Simulation summary

[DFT-r2SCAN] Sr2MgReO6 (space group I4/m): ħω_p (intraband, unscreened) = 1.76 eV, energy of the lowest plasmon mode = 1.00 eV, extent of the optically clear region above the plasmon energy = 2.10 eV, solar absorptance of an opaque sample = 80 %, daylight transmission at 10 nm thickness = 95 %, width of the hyperbolic frequency range = 0.00 eV
[r2SCAN+rVV10] triclinic C₈H₆F₃IO₆S (space group #2): first-neighbor distance r(H–O) = 0.99 Å, first-neighbor distance r(C–H) = 1.08 Å, first-neighbor distance r(C–O) = 1.25 Å, first-neighbor distance r(C–F) = 1.33 Å, dNN(C–C) = 1.38 Å, first-neighbor distance r(O–S) = 1.45 Å
[DFT-r2SCAN] VNiSb2 (space group Pnma): Sb 5p electron count per atom (filled states) = 3.5, centre of gravity of the occupied Sb 5p states with respect to the Fermi energy = -3.82 eV
[DFT-r2SCAN] V4Ir2CN (space group P-3m1): V/N = 11 A^3/atom
[DFT-r2SCAN] orthorhombic CaMg₆Zn₆ (space group #71): V/N = 19 A^3/atom
[DFT-r2SCAN] tetragonal W₂Rh (space group #139): ε2 at 0.5 eV excluding the intraband (Drude) term = 27, ε2 at 0.75 eV excluding the intraband (Drude) term = 32, ε2 at 1 eV excluding the intraband (Drude) term = 38, ε2 at 1.25 eV excluding the intraband (Drude) term = 41, ε2 at 1.5 eV excluding the intraband (Drude) term = 55, ε2 at 2 eV excluding the intraband (Drude) term = 33
[DFT-r2SCAN] Zr2Ni (space group Pnma): V/N = 19 A^3/atom [experimental value: Zr2Ni (I4/mcm): volume 18.47 Å³/atom (diffraction)]
[DFT-r2SCAN] rhombohedral PtCu₂Sn₄ (space group #166): absorption cross section per particle volume (C_abs/V) for a small sphere immersed in water, 400 to 700 nm = 11 μm²/μm³, absorption cross section per particle volume (C_abs/V) for a small sphere immersed in water, 700 to 1350 nm = 3.8 μm²/μm³